DFT results

Crystal & Symmetry & System & Method & Remark & V/N [Å³ per atom] & observed \\
\hline
trigonal Ta$_4$CN & P312, No. 149 & ε$_{biax}$ = +1.6% in the (11$\bar{2}$0) plane & PBEsol & - & 13.6 & - \\
tetragonal Zn$_4$GeSiO$_8$ & I$\bar{4}$, No. 82 & uniaxially strained by +1.5% along [001] & PBEsol & - & 11.7 & - \\
cubic ZrHfSr$_2$O$_6$ & Fm$\bar{3}$m, No. 225 & - & PBE & - & 14.4 & - \\
hexagonal B$_4$N$_3$P & P$\bar{6}$m2, No. 187 & - & GFN1-xTB (tight binding) & doubtful: it relaxed to a cell whose proportions differ from the given one's by over 8% & 10.5 & - \\
IrCuAl & C2/m & at 8 GPa & PBE & - & 13.0 & - \\
orthorhombic NiCoB & Fmmm, No. 69 & at 16 gigapascals & MACE-MPA-0 (machine-learned potential) & - & 8.2 & - \\
orthorhombic Au$_2$O$_3$ & Fdd2, No. 43 & - & MACE-MPA-0 (machine-learned potential) & - & 14.1 & volume 12.95 Å³/atom (diffraction) \\
tetragonal TaTiC$_2$ & P4/mmm, No. 123 & - & revPBE & - & 10.9 & - \\